GaAl2N3 in Cm, no. 8 by DD-RSH-CAM with spin-orbit coupling -> calculated bandgap energy 5.41 eV [measured: GaAl2N3 (alloy, P63mc): band gap = 4.87 eV (film, optical transmittance and reflectance)]
Hg2Ge2As3P in C2, no. 5 by hybrid DFT (HSE06) -> calculated bandgap energy 0.00 eV
Cr5Al2C3 in R-3m, no. 166 by DFT (r2SCAN) -> calculated bandgap energy 0.00 eV
ZnIn2Te4 in I-4 by hybrid DFT (HSE06) -> calculated bandgap energy 1.73 eV [measured: band gap = 1.4 eV (indirect, photoconductivity)]